First-principles data

## Au4Pd2InBi (No. 123)
PBEsol results
average volume per atom: 17.9 Å³ per atom

## KRb3Bi8 (No. 115)
PBEsol results
average volume per atom: 35.8 Å³ per atom

## Cd9Zn2HgS12 (No. 8)
PBEsol results
average volume per atom: 23.8 Å³ per atom

## CrF2 (No. 14)
PBEsol results
average volume per atom: 12.9 Å³ per atom
measured: volume = 12.96 Å³/atom (diffraction)